First-principles data

compound  space group  case  functional  result  experiment
Cl3 Sc1  -  2D sheet  PBE  electron affinity 4.28 eV  -
Bi2 Cu1 Mg1 Sr1  P3m1, no. 156  -  MACE-MPA-0 (machine-learned potential)  Voigt–Reuss–Hill shear modulus 6.20 GPa; E_Hill 17.68 GPa; single-crystal elastic constant C11 51.48 GPa; single-crystal elastic constant C12 32.17 GPa; single-crystal elastic constant C13 32.93 GPa; single-crystal elastic constant C33 56.34 GPa  -
Lu1 Rb1 Se2  R-3m, no. 166  under uniaxial strain of -1.5% in the [0001] direction  PBEsol  strain energy E_s 1.281 meV atom⁻¹; uniaxial stress (tension positive) -0.950 GPa  -
O9 Pb3 Sn1 Ti2  P4mm, no. 99  -  HSE06  theoretical E_gap 2.33 eV  -
Mn3 Si1  Pm-3m, no. 221  -  PBE  magnetic moment per atom 1.24 μB per atom  -
Bi1 O3 Ru1  R3c, no. 161  under uniaxial strain of -3% in the [0001] direction  MACE-MPA-0 (machine-learned potential)  mean atomic volume 12.6 Å3/atom  -
3R-WS2  R3m  -  PBE+D3(BJ)  unit cell dimension a 3.157 Å; lattice parameter c 18.11 Å; ρ 7.904 g/cm3; mean distance to the closest neighbouring atom 2.407 Å; minimum first-shell coordination distance d_min of W 2.407 Å; maximum first-shell W–neighbour separation r_max 2.408 Å  a = 3.162, c = 18.5 Å (rhombohedral), density 7.73 g/cm³ (3R)
Br3 Cs2 Na1  P-3m1, no. 164  -  PET-MAD-S 1.6 (machine-learned potential)  single-crystal elastic constant C44 11.20 GPa  -
S  Pmma, no. 51  -  PBE  ρ 2.330 g/cm3; mean distance to the closest neighbouring atom 2.320 Å; unit cell dimension a 7.933 Å; lattice parameter b 2.471 Å; average distance from the S site to its 6 nearest neighbors 2.727 Å  S (octahedral (orthorhombic), Fddd): density 2.07 g/cm³ (273 K)
Ge2 Se1 Te1  Pmn2_1, no. 31  [001]–[010] shear strain: +2.25%  GW (G₀W₀@PBEsol)  theoretical E_gap 0.61 eV  -
Li2 S1  P6_3/mmc, no. 194  -  PBE  compression modulus 40 GPa  Li2 S1 (Fm-3m): bulk modulus 52 GPa
C1 Si3  P-4m2, no. 115  biaxial ε_∥ = +1.2%, (001) plane  PBEsol  lowest optical phonon frequency at Γ (imaginary shown as negative) 180.4 cm^-1  -
Cd1 Cs2 O6 S1 Se1  R3m, no. 160  pressure: 4.5 GPa  LDA  theoretical E_gap 3.37 eV  -
open-framework Si (Si24)  Cmcm, no. 63  -  PBEsol  unit cell dimension a 3.825 Å; lattice parameter b 10.70 Å; lattice parameter c 12.65 Å; ρ 2.163 g/cm3; mean distance to the closest neighbouring atom 2.339 Å; shortest Si–X distance (X any atom) 2.335 Å  a = 3.815, b = 10.684, c = 12.628 Å (single crystal, 100 K, single-crystal X-ray diffraction, on the paper's own axes), density 2.163 g/cm³ (Si24)
BiBr3  P6322  -4.5% biaxial strain in the (0001) plane, other dimensions held  r²SCAN+D3(BJ)  electron effective mass 0.54 m_0  -
Pt1 Se2  P-3m1, no. 164  keeping the PtS2 lattice  PBE+D3(BJ)  compression modulus 146 GPa  -
Co2 Fe2 Ni1  R3m, no. 160  -  LDA (VWN)  DOS within ~0.2 eV of E_F 1.352 states/eV per atom; spin polarization near the Fermi level -20.19 %; largest on-site spin moment 2.113 μB  -
Ge1 Si1 W1  Fdd2, no. 43  -  r2SCAN  formation energy 0.09 eV/atom  -
LaLuO3  P3m1  -  B3LYP  theoretical E_gap 6.14 eV  LaLuO3 (Pnma): optical gap 5.6 eV (at an unstated temperature, on a single crystal)
Ge1 Hf1 N4 O2 Si2  P1, no. 1  keeping the TiGeSi2N4O2 lattice  HSE06  theoretical direct gap E_g,dir 5.245 eV  -
Ge1 N8 Si4 Zr1  I-4, no. 82  -  GFN1-xTB (tight binding)  electron effective mass 4.13 m_0  -
Ge1 Si1 Ta1 Ti1  Pmm2, no. 25  biaxial ε_∥ = +1.6%, (010) plane  PBEsol  DOS within ~0.2 eV of E_F 0.504 states/eV per atom; strain energy E_s 4.562 meV atom⁻¹; half-trace of the in-plane stress tensor (compression negative) 2.914 GPa  -
O4 Ti1 V1  I-4m2, no. 119  biaxial ε_∥ = +3.6%, (001) plane  PET-OMat-S (machine-learned potential)  mean atomic volume 11.9 Å3/atom  -
Ag3 Cu2 Ni1 Sn2  Amm2, no. 38  biaxial ε_∥ = -2.25%, (010) plane  r2SCAN  DOS within ~0.2 eV of E_F 0.382 states/eV per atom  -